Calculated properties

- CaBiO2Cl (No. 11): SevenNet-l3i5+D3(BJ) (machine-learned potential) mean atomic volume 19.7 Å3/atom
- HfZrSe2H4 (Pm): DFT (PBEsol) mean atomic volume 11.8 Å3/atom
- Ni-Cu compound Ni8Cu (No. 139): MEAM (force field) mean atomic volume 11.0 Å3/atom
- cesium lead fluoride (Cs2PbF6) (No. 164): DFT (r2SCAN) mean atomic volume 19.9 Å3/atom
- zircon-type ytterbium orthoarsenate: hybrid DFT (HSE06) mean atomic volume 12.5 Å3/atom [expt.: volume = 12.64 Å³/atom (293 K, diffraction)]
- chromium aluminum indium selenide (Cr2AlInSe6) (No. 8): rev-vdW-DF2 mean atomic volume 23.0 Å3/atom
- Nb-V-Rh-In compound NbV3Rh4In2 (No. 38): HISS mean atomic volume 15.0 Å3/atom
- K2OsO2F4 (No. 12): DFT (PBEsol) (remark: doubtful: two programs disagree under PBEsol) mean atomic volume 14.4 Å3/atom
- Ti6SiC2F6 (No. 162): r2SCAN+D3(BJ) mean atomic volume 12.0 Å3/atom
- Tb-Pt-In compound TbPt2In (No. 194): DFT (r2SCAN) mean atomic volume 20.3 Å3/atom
- Ga4Al6P2Sb3As5 (No. 5): DFT (PBEsol) (remark: doubtful: it relaxed to a cell whose proportions differ from the given one's by over 8%) mean atomic volume 24.0 Å3/atom
- Y6AsSb5 (No. 12): DFT (r2SCAN) mean atomic volume 29.1 Å3/atom
- cadmium zinc sulfide (Cd4ZnS5) (No. 44): PET-OMat-S (machine-learned potential) mean atomic volume 24.9 Å3/atom
- Zr2IClBr4 (Amm2): rev-vdW-DF2 mean atomic volume 31.3 Å3/atom
- Cr3Pt5 (Cmmm): hybrid DFT (HSE06) mean atomic volume 15.0 Å3/atom
- InGa2AlP2N2 (No. 3): MACE-MPA-0 (machine-learned potential) mean atomic volume 16.6 Å3/atom